Computed values

r2SCAN meta-GGA gives Pb3HfZr2Se9 (P3m1) (at 2 GPa) a volume change of -3.582 %. PET-OMAD-S (machine-learned potential) predicts that NaAgB2Se4 (I422, No. 97) (at 2 GPa) has a volume of 17 Å^3/atom. MACE-MPA-0 (machine-learned potential) predicts that AgGaOSe (R3m, No. 160) has a softest optical mode frequency at q = 0 (negative if unstable) of -123.6 cm-1. In the lab, CuO (C2/c) shows a volume of 9.85 Å³/atom (diffraction). DFT-LDA predicts that CuO (P63/mmc, No. 194) (remark: doubtful: it relaxed to a cell whose proportions differ from the given one's by over 8%) has a volume of 11 Å^3/atom. GGA-PBEsol gives Fe9PtPdNi (Amm2, No. 38) (-1.5% biaxial strain in the (100) plane) a computed VBM–CBM gap of 0.0 eV. GGA-PBEsol predicts that GaBP2 (R3m, No. 160) (-0.5% uniaxial strain along [0001]) has a computed direct gap Eg,dir of 1.204 eV. rVV10 gives Hf3S4Se2 (P-3m1, No. 164) an average electron effective mass of 0.62 m₀. GGA-PBEsol predicts that Hf2Ti2VN5 (I4/mmm) (at 8 GPa) has a lattice constant a of 3.036 Å, a c of 21.34 Å, a theoretical density of 9.688 g cm⁻³, a nearest-neighbor distance averaged over all atoms of 2.059 Å, a shortest Hf–neighbor distance in the first coordination shell of 2.138 Å and a maximum distance from Hf to its first-shell neighbors of 2.291 Å. As measured, GaAs (F-43m) has a Young's modulus of 116 GPa. As measured, GaAs (zincblende, F-43m) has a shear modulus of 48.8 GPa (isotropic polycrystal average). GFN1-xTB (tight binding) gives wurtzite GaAs (P63mc) a Hill-averaged shear modulus GH of 27.46 GPa, a VRH Young's modulus of 70.26 GPa, an elastic stiffness constant C11 of 94.37 GPa, an elastic stiffness constant C12 of 35.76 GPa, an elastic stiffness constant C13 of 25.39 GPa and an elastic stiffness constant C33 of 116.3 GPa. GGA-PBEsol predicts that Y6GaAlN8 (P3m1, No. 156) (on the lattice of In6GaAlN8) has a mh* (harmonic average over directions) of 1.359 m₀. r2SCAN meta-GGA gives BaMn4O8 (I4/m, No. 87) a largest atomic spin magnetic moment of 3.460 μ_B. optB88-vdW predicts that TiAsCl (P3m1, No. 156) (+3% biaxial strain in the (0001) plane, other dimensions held) has a softest optical mode frequency at q = 0 (negative if unstable) of 108.8 cm-1. BLYP gives ScBi2AlO6 (R3, No. 146) (remark: doubtful: it includes the strain energy of another functional's geometry) a formation enthalpy of -2.3 eV per atom. GGA-PBE gives CaFCl (P4/nmm, No. 129) (-0.75% biaxial strain in the (001) plane) (remark: doubtful) a mh* (harmonic average over directions) of 5.572 m₀. r2SCAN meta-GGA predicts that YScInN3 (Imm2, No. 44) has a theoretical density of 6.228 g cm⁻³, a nearest-neighbor distance averaged over all atoms of 2.298 Å, a lattice constant a of 3.322 Å, a unit-cell parameter b of 4.723 Å, a c of 9.879 Å and a mean distance d_avg of the 6 nearest atoms from the In site of 2.366 Å. SevenNet-l3i5 (machine-learned potential) predicts that Pt2NiAg2Cu7 (Pmm2) has a formation enthalpy of 0.0 eV per atom.